{"formula": "Cl6Fr2ScTl", "sg": "#225", "xc": "HSE06", "mean electron mass [m_e]": 1.22}
{"formula": "AsCa2SiZn2", "sg": "#187", "xc": "PBEsol", "resistivity times mean free path, ρλ (in the basal plane) [10⁻¹⁶ Ω m²]": 15.06, "resistivity times mean free path, ρλ (along c) [10⁻¹⁶ Ω m²]": 32.85, "Poisson's ratio (Hill average)": 0.261, "longitudinal speed of sound in a polycrystal [km/s]": 4.813, "transverse speed of sound in a polycrystal [km/s]": 2.739, "elastic Debye temperature [K]": 329.9}
{"formula": "F6SrTe", "sg": "#12", "xc": "r2SCAN", "calculated band gap [eV]": 4.83}
{"formula": "AlPSe3", "sg": "#12", "xc": "MACE-MPA-0+D3(BJ) (machine-learned potential)", "remark": "without LO-TO splitting", "top optical phonon [cm-1]": 342}
{"formula": "TiRu3", "sg": "Pm-3m", "case": "on the lattice of TiCo3", "xc": "PET-OMat-S (machine-learned potential)", "lowest optical phonon at the zone centre (negative if imaginary) [cm⁻¹]": 222.1}
{"formula": "CeCoSiGe2", "sg": "I4mm", "xc": "r2SCAN", "density of states within about 0.4 eV of the Fermi level [states/eV per atom]": 1.658, "highest zone-centre vibration of the computed cell [cm⁻¹]": 390.9, "energy of mixing from CeCoGe3 and CeCoSi3 in the I4mm structure [meV/atom]": 21.69}
{"formula": "Ca2VO4", "sg": "I4/mmm", "case": "on the lattice of Sr2VO4", "xc": "LDA", "density of states within about 0.2 eV of the Fermi level [states/eV per atom]": 0.326, "spin polarisation near the Fermi level [%]": 80.26, "largest spin moment on one atom [μB]": 0.577}
{"formula": "BaLaO6Ti2", "sg": "#123", "xc": "HSE06", "energy of formation [eV/atom]": -3.31}
{"formula": "Bi3Ca2Cd2K4Sb", "sg": "#42", "xc": "PET-MAD-S 1.6 (machine-learned potential)", "shear modulus (Hill average) [GPa]": 13.07, "Young's modulus (Hill average) [GPa]": 32.14, "highest zone-centre vibration of the computed cell [cm⁻¹]": 201.1, "energy of mixing from K2CaCdSb2 and K2CaCdBi2 in the P-4m2 structure [meV/atom]": -1.234, "Poisson's ratio (Hill average)": 0.230, "longitudinal speed of sound in a polycrystal [km/s]": 2.831}
{"formula": "AlO3Sn", "sg": "#162", "xc": "r2SCAN", "static permittivity": 9.4}
{"formula": "La4O4Se3", "sg": "#38", "lab value": "volume = 21.02 Å³/atom (298 K, diffraction)", "xc": "OFR2", "volume [Å³/atom]": 20.5}
{"formula": "AuTa", "sg": "#129", "case": "+2.4% [100] uniaxial strain, lateral dimensions fixed", "xc": "r2SCAN", "mean distance to the nearest neighbour [Å]": 2.876, "shortest distance from Au to its first shell of neighbours [Å]": 2.876, "longest distance from Au to its first shell of neighbours [Å]": 3.031}
{"formula": "AuLiS", "sg": "#63", "xc": "PBEsol", "remark": "without LO-TO splitting", "top optical phonon [cm-1]": 385}
{"formula": "InNa2Pb", "sg": "#216", "xc": "LDA", "calculated band gap [eV]": 0.00}
{"formula": "Ge2SiSn3", "sg": "#44", "xc": "PBEsol", "elastic Debye temperature [K]": 274.3}
{"formula": "CuMoTi", "sg": "#129", "case": "(100) biaxial strain, ε = -0.75%", "xc": "r2SCAN", "density of states within about 0.2 eV of the Fermi level [states/eV per atom]": 0.488, "Drude plasma energy (mean over directions) [eV]": 4.622, "resistivity times mean free path, ρλ (mean over directions) [10⁻¹⁶ Ω m²]": 11.62, "energy relative to the unstrained cell [meV/atom]": 1.701, "mean in-plane stress, positive in tension [GPa]": -2.530}
{"formula": "LiGaS2", "sg": "I-42d", "lab value": "LiGaS2 (Pna21): volume = 19.90 Å³/atom (diffraction)", "xc": "r2SCAN+rVV10", "volume [Å³/atom]": 19.7}
{"formula": "hexagonal zinc selenide", "case": "(11-20) biaxial strain, ε = +2%", "xc": "PBEsol", "energy relative to the unstrained cell [meV/atom]": 6.130, "mean in-plane stress, positive in tension [GPa]": 2.285}
{"formula": "GeLa2Ru", "sg": "#38", "xc": "PET-OMat-S (machine-learned potential)", "lowest optical phonon at the zone centre (negative if imaginary) [cm⁻¹]": 70.11}
{"formula": "Cd2ScGe", "sg": "P4/mmm", "case": "on the lattice of Mg2ScGe", "xc": "r2SCAN", "remark": "doubtful", "mean Fermi velocity [10⁵ m/s]": 8.101}
{"formula": "AlGaPSb", "sg": "#160", "xc": "PET-MAD-S 1.6 (machine-learned potential)", "remark": "without LO-TO splitting", "top optical phonon [cm-1]": 371}
{"formula": "Mg5Zn", "sg": "#189", "xc": "PBEsol", "resistivity from phonons at 300 K (in the basal plane) [μΩ cm]": 8.674, "resistivity from phonons at 300 K (along c) [μΩ cm]": 6.021, "electron-phonon coupling constant λ": 0.339, "electrons' mean free path at 300 K [nm]": 15.04}
{"formula": "VMoAs2", "sg": "P-3m1", "case": "on the lattice of VMoP2", "xc": "r2SCAN", "density of states within about 0.2 eV of the Fermi level [states/eV per atom]": 0.490, "mean Fermi velocity [10⁵ m/s]": 3.759, "Drude plasma energy (mean over directions) [eV]": 3.995, "Drude plasma energy (in the basal plane) [eV]": 3.835, "Drude plasma energy (along c) [eV]": 4.296, "resistivity times mean free path, ρλ (mean over directions) [10⁻¹⁶ Ω m²]": 13.41}
{"formula": "Ga5Al2PAs6", "sg": "R3m", "xc": "PBEsol", "bulk modulus [GPa]": 72}
{"formula": "V2S3Se", "sg": "Pm", "xc": "rVV10", "density of states within about 0.2 eV of the Fermi level [states/eV per atom]": 0.547, "spin polarisation near the Fermi level [%]": 3.56, "shear modulus (Hill average) [GPa]": 26.31, "Young's modulus (Hill average) [GPa]": 65.01, "largest spin moment on one atom [μB]": 0.721, "Poisson's ratio (Hill average)": 0.235}
{"formula": "AlB5P5As", "sg": "Pm", "case": "+1% uniaxial strain along [010]", "xc": "PET-OMat-S (machine-learned potential)", "volume [Å³/atom]": 13.5}
{"formula": "CHfN2Zr3", "sg": "#44", "xc": "r2SCAN", "electron-phonon coupling constant λ": 0.904, "electrons' mean free path at 300 K [nm]": 2.571}
{"formula": "N2SiSr", "sg": "#122", "lab value": "N2SiSr (P21/c): volume = 13.81 Å³/atom (diffraction)", "xc": "PBEsol", "volume [Å³/atom]": 13.1}
{"formula": "Al4CoIr2Ni", "sg": "#65", "xc": "MACE-MPA-0 (machine-learned potential)", "bulk modulus [GPa]": 213}
{"formula": "Sc4S4TeSe", "sg": "C2/m", "xc": "HISS+SOC", "calculated smallest direct gap [eV]": 2.573}
{"formula": "AgCl6IrK2", "sg": "#164", "case": "under uniaxial strain of +0.5% in the [1-100] direction", "xc": "r2SCAN", "lowest optical phonon at the zone centre (negative if imaginary) [cm⁻¹]": -29.03}
{"formula": "BaLaNbO6Zn", "sg": "#1", "xc": "SevenNet-0 (machine-learned potential)", "shear modulus (Hill average) [GPa]": 44.32, "Young's modulus (Hill average) [GPa]": 118.8, "Poisson's ratio (Hill average)": 0.340, "longitudinal speed of sound in a polycrystal [km/s]": 5.352, "transverse speed of sound in a polycrystal [km/s]": 2.634, "elastic Debye temperature [K]": 367.2}